Simulation summary

compound; space group; case; experiment; theory; remark; result
Cd3HgTe4; I-42m; -; -; PET-OMAD-S (machine-learned potential); -; formation energy -0.3 eV/atom
AlGa3N2Sb2; R3m; -; -; HISS; -; computed electronic band gap 0.0 eV
K5H4Cl; Immm; fixed Rb5H4Cl cell; -; HSE06 hybrid DFT; without LO-TO splitting; highest Γ-point phonon frequency 631 cm⁻¹
nickel tungstate; P2/c; (010) biaxial strain, ε = +0.75%; unstrained NiWO4 (P2/c): volume = 10.65 Å³/atom (diffraction); r²SCAN+rVV10; not the ground state; volume per atom 11 Å³ per atom
HgCu2GeS2Te2; Fmm2; (010) biaxial strain, ε = +1.6%; -; PET-OMat-S (machine-learned potential); -; softest optical mode frequency at q = 0 (negative if unstable) 17.98 cm⁻¹
PdKCsICl3; Pm; -; -; DFT (PBEsol); -; compression modulus 12 GPa
Zr2SnGeO8; Cmmm; -; -; WC; -; computed lowest direct bandgap 1.717 eV
Al4Rh3Ru; P4/mmm; fixed RuCo3Al4 cell; -; r2SCAN meta-GGA; -; electronic DOS in a window of about ±0.2 eV centered on the Fermi energy 0.176 states/eV per atom